First-principles data

| compound | symmetry | system | functional | result | experiment |
|---|---|---|---|---|---|
| Sr₃LaTaAl₃O₁₂ | Amm2, #38 | - | GGA-PBEsol | lattice constant a 3.879 Å; b lattice parameter 10.83 Å; cell length c 10.87 Å; density ρ 6.224 g/cm^3; mean nearest-neighbour (NN) spacing 2.043 Å; shortest bond length from O to its first coordination sphere 1.881 Å | - |
| TaVC | P3m1 | - | r²SCAN | lattice constant a 3.014 Å; cell length c 4.727 Å; density ρ 10.89 g/cm^3; mean nearest-neighbour (NN) spacing 2.092 Å | - |
| Ni₃TeO₆ (trinickel tellurate) | R3, #146 | -2% biaxial strain in the (0001) plane | r²SCAN | lattice constant a 4.995 Å; cell length c 14.02 Å; density ρ 6.571 g/cm^3; mean nearest-neighbour (NN) spacing 1.956 Å; shortest bond length from Te to its first coordination sphere 1.917 Å; longest center-to-vertex distance in the Te coordination polyhedron 1.965 Å | unstrained Ni3TeO6 (R3): a = 5.103, c = 13.755 Å (diffraction) |
| BaAl2SnO6 | P4/mmm | at 8 GPa | GGA-PBEsol | lattice constant a 3.746 Å; cell length c 7.288 Å; density ρ 6.593 g/cm^3; mean nearest-neighbour (NN) spacing 1.983 Å; shortest bond length from Sn to its first coordination sphere 2.463 Å; longest center-to-vertex distance in the Sn coordination polyhedron 2.649 Å | - |
| MgIn₂HfO₆ | P3̄m1, #164 | +1.5% uniaxial strain along [11-20] | r²SCAN | lattice constant a 3.480 Å; cell length c 12.01 Å; density ρ 6.895 g/cm^3; mean nearest-neighbour (NN) spacing 2.084 Å; shortest bond length from Mg to its first coordination sphere 2.216 Å; longest center-to-vertex distance in the Mg coordination polyhedron 2.265 Å | - |
| AlNbO₄ (aluminium niobate) | P4̄m2, #115 | at 20 GPa | GGA-PBE | lattice constant a 3.329 Å; cell length c 4.969 Å; density ρ 5.544 g/cm^3; mean nearest-neighbour (NN) spacing 1.883 Å; shortest bond length from O to its first coordination sphere 1.876 Å; longest center-to-vertex distance in the O coordination polyhedron 1.890 Å | - |
| WSiC2 | P3m1 | - | GGA-PBEsol | lattice constant a 3.096 Å; cell length c 16.64 Å; density ρ 8.511 g/cm^3; mean nearest-neighbour (NN) spacing 1.935 Å | - |
| Cu₂O (dicopper oxide) | Pn3̄m, #224 | at 6 GPa | GGA-PBEsol | lattice constant a 4.173 Å; density ρ 6.537 g/cm^3; mean nearest-neighbour (NN) spacing 1.807 Å; shortest bond length from Cu to its first coordination sphere 1.807 Å; longest center-to-vertex distance in the Cu coordination polyhedron 1.807 Å | Cu2O (cuprite, Pn-3m) at ambient pressure: a = 4.27 Å, density 6.14 g/cm³ (298 K, specific gravity) |